DFT-PBE predicts that BMo$_{2}$Ni in No. 82 has a lattice constant a of 9.133 Å and a cell length c of 4.556 Å.
DFT-PBE predicts that CaO$_{8}$Sc$_{2}$Si$_{2}$ in No. 165 (remark: doubtful) has a m$_{h}$* (harmonic average over directions) of 3.663 mₑ.
PBE+U gives Gd2RuMnO6 in Fm-3m a total magnetic moment per atom of 1.9 μ_B/atom.
DFT-PBEsol gives CoGeHfSi in No. 6 an E$_{f}$ of -0.4 eV/atom.
AM05 gives AsMn$_{2}$Na$_{2}$P in No. 99 (magnetic ordering: ferromagnetic) (remark: doubtful: it includes the strain energy of another functional's geometry) an E$_{f}$ of -0.3 eV/atom.
rev-vdW-DF2 predicts that S$_{2}$SnZn in No. 187 has an atomic volume of 28 A^3/atom.
DFT (LDA) gives BrCu$_{2}$Sb in No. 156 a calculated E$_{gap}$ of 0.0 eV.
DFT-PBEsol predicts that Ca$_{2}$O$_{6}$TiZr in No. 38 (remark: doubtful) has an electron band mass of 1.01 mₑ.
MACE-MPA-0 (machine-learned potential) predicts that CoCuGeSi in No. 6 (+0.8% uniaxial deformation along [010]) has an atomic volume of 13 A^3/atom.
HSE06@PBE predicts that alpha-GeTe in R3m (-1.2% uniaxial strain along [0001]) (remark: doubtful: the step to a band edge, which was taken from another method's bands, may not hold here) has a calculated E$_{gap}$ of 0.7 eV. Experiment gives unstrained GeTe (R3m) an optical gap of 0.5 eV.
DFT-PBEsol gives an isolated sheet of titanium diselenide (TiSe$_{2}$) (same cell size and shape as TaSe$_{2}$) a nearest-neighbor distance averaged over all atoms of 2.529 Å, a vertical distance between the top and bottom atoms of 3.135 Å and an average nearest-neighbor distance at the 6-coordinate Ti site of 2.529 Å.
DFT-PBE predicts that RuAl2B6 in R-3m (R-3m order with 67% unlike pairs) has an atomic volume of 9 A^3/atom.
PET-OMat-S (machine-learned potential) gives AlInSb$_{2}$ in No. 160 (+2.25% shear deformation between [1$\bar{1}$00] and [0001]) a strain energy of 0.983 meV/atom and a σ$_{shear}$ of 0.422 GPa.
MACE-MPA-0 (machine-learned potential) gives InO$_{6}$Sc$_{3}$ in No. 146 (-1.2% uniaxial deformation along [0001]) an atomic volume of 12 A^3/atom.
GFN1-xTB (tight binding) predicts that R8 silicon has an atomic volume of 20 A^3/atom. When Si (Fd-3m) is measured, the volume is 20.02 Å³/atom (300 K, diffraction).
MACE-MPA-0 (machine-learned potential) gives Cs2AuAlI6 in P4/mmm an atomic volume of 42 A^3/atom.